HSE06+D3 run on MnPSe3 (R-3) (remark: D3 may have made this false) finished: mean atomic volume = 22.2 Å³ per atom
AM05 run on lithium metagermanate (Cmc21) finished: a-axis length = 9.658 Å, length of lattice vector b = 5.498 Å, lattice constant c = 4.874 Å; vs lab value: a = 9.634, b = 5.481, c = 4.843 Å (diffraction, on the paper's own axes)